[DFT (r2SCAN)] Pd2AuAl [P4/mmm, #123]: elastic stiffness coefficient c13 = 150.4 GPa, elastic stiffness coefficient c33 = 198.0 GPa, elastic stiffness coefficient c44 = 73.16 GPa, νH = 0.366, longitudinal wave speed cL in a polycrystal = 4.404 km/s, transverse wave speed cT in a polycrystalline solid = 2.022 km/s
[DFT (PBEsol)] Cd3Zn4Se7 [R3m, #160]: elastic stiffness coefficient c13 = 38.85 GPa, elastic stiffness coefficient c33 = 105.3 GPa, elastic stiffness coefficient c44 = 17.90 GPa, νH = 0.338, longitudinal wave speed cL in a polycrystal = 3.943 km/s, transverse wave speed cT in a polycrystalline solid = 1.953 km/s
[DFT (PBEsol)] GdIr2Ga2 [I4/mmm, #139]: elastic stiffness coefficient c13 = 116.7 GPa, elastic stiffness coefficient c33 = 221.5 GPa, elastic stiffness coefficient c44 = 50.67 GPa, maximum local spin moment = 6.988 Bohr magnetons, νH = 0.336, longitudinal wave speed cL in a polycrystal = 4.124 km/s
[HSE12s] ScCd2 [P6/mmm]: elastic stiffness coefficient c13 = 36.82 GPa, elastic stiffness coefficient c33 = 97.76 GPa, elastic stiffness coefficient c44 = 32.76 GPa, νH = 0.258, longitudinal wave speed cL in a polycrystal = 4.142 km/s, transverse wave speed cT in a polycrystalline solid = 2.366 km/s
[DFT (PBEsol)] BaPdZn2 [R-3m, #166]: elastic stiffness coefficient c13 = 25.40 GPa, elastic stiffness coefficient c33 = 74.16 GPa, elastic stiffness coefficient c44 = 10.28 GPa, direction-averaged Drude plasma frequency = 4.766 eV, in-plane Drude plasma frequency = 5.479 eV, ωp ∥ c = 2.846 eV
[DFT (PBEsol)] Al4PAs3 [P-4m2]: elastic stiffness coefficient c13 = 57.33 GPa, elastic stiffness coefficient c33 = 112.1 GPa, elastic stiffness coefficient c44 = 53.05 GPa, νH = 0.271, HV (empirical estimate) = 6.178 GPa, longitudinal wave speed cL in a polycrystal = 6.203 km/s
[DFT (PBEsol)] Mg6ZnS2Se5 [R3m, #160]: elastic stiffness coefficient c13 = 35.00 GPa, elastic stiffness coefficient c33 = 87.82 GPa, elastic stiffness coefficient c44 = 14.23 GPa, νH = 0.352, longitudinal wave speed cL in a polycrystal = 4.811 km/s, transverse wave speed cT in a polycrystalline solid = 2.301 km/s
[vdW-DF2] CdPbAs2 [P-4m2, #115]: elastic stiffness coefficient c13 = 27.40 GPa, elastic stiffness coefficient c33 = 43.02 GPa, elastic stiffness coefficient c44 = 18.30 GPa, νH = 0.326, longitudinal wave speed cL in a polycrystal = 2.984 km/s, transverse wave speed cT in a polycrystalline solid = 1.515 km/s
[DFT (PBEsol)] RuCu3Ni2 [P3m1, #156]: elastic stiffness coefficient c13 = 125.0 GPa, elastic stiffness coefficient c33 = 345.4 GPa, elastic stiffness coefficient c44 = 60.31 GPa, maximum local spin moment = 0.524 Bohr magnetons, νH = 0.353, longitudinal wave speed cL in a polycrystal = 5.523 km/s
[DFT (PBEsol)] aluminium monoxycarbide [P-4m2, #115]: elastic stiffness coefficient c13 = 123.7 GPa, elastic stiffness coefficient c33 = 160.0 GPa, elastic stiffness coefficient c44 = 133.4 GPa, νH = 0.253, longitudinal wave speed cL in a polycrystal = 9.543 km/s, transverse wave speed cT in a polycrystalline solid = 5.486 km/s
[DFT (PBEsol)] CdGeAs2 [P-4m2]: elastic stiffness coefficient c13 = 48.59 GPa, elastic stiffness coefficient c33 = 88.96 GPa, elastic stiffness coefficient c44 = 32.53 GPa, νH = 0.334, longitudinal wave speed cL in a polycrystal = 4.008 km/s, transverse wave speed cT in a polycrystalline solid = 2.000 km/s [experimental value: CdGeAs2 (I-42d): Poisson's ratio = 0.315, longitudinal speed of sound = 3.78 km/s]
[optPBE-vdW] HfRh2Cu [P4/mmm, #123]: elastic stiffness coefficient c13 = 161.1 GPa, elastic stiffness coefficient c33 = 262.0 GPa, elastic stiffness coefficient c44 = 103.7 GPa, νH = 0.311, longitudinal wave speed cL in a polycrystal = 4.885 km/s, transverse wave speed cT in a polycrystalline solid = 2.556 km/s
[DFT (PBEsol)] Zr2VZn [P4/mmm, #123]: elastic stiffness coefficient c13 = 97.45 GPa, elastic stiffness coefficient c33 = 138.1 GPa, elastic stiffness coefficient c44 = 50.29 GPa, direction-averaged Drude plasma frequency = 4.491 eV, in-plane Drude plasma frequency = 4.774 eV, ωp ∥ c = 3.862 eV
[DFT (r2SCAN)] NbWMo2 [P4/mmm]: elastic stiffness coefficient c13 = 156.8 GPa, elastic stiffness coefficient c33 = 466.8 GPa, elastic stiffness coefficient c44 = 94.38 GPa, νH = 0.307, longitudinal wave speed cL in a polycrystal = 5.884 km/s, transverse wave speed cT in a polycrystalline solid = 3.106 km/s
[DFT (PBEsol)] Cd5S2Te3 [I-4m2]: elastic stiffness coefficient c13 = 41.76 GPa, elastic stiffness coefficient c33 = 55.05 GPa, elastic stiffness coefficient c44 = 20.34 GPa, νH = 0.359, longitudinal wave speed cL in a polycrystal = 3.488 km/s, transverse wave speed cT in a polycrystalline solid = 1.634 km/s
[hybrid DFT (HSE06)] Ca5Se4Te [I4/m, #87]: elastic stiffness coefficient c13 = 18.74 GPa, elastic stiffness coefficient c33 = 104.7 GPa, elastic stiffness coefficient c44 = 26.36 GPa, νH = 0.224, longitudinal wave speed cL in a polycrystal = 4.832 km/s, transverse wave speed cT in a polycrystalline solid = 2.882 km/s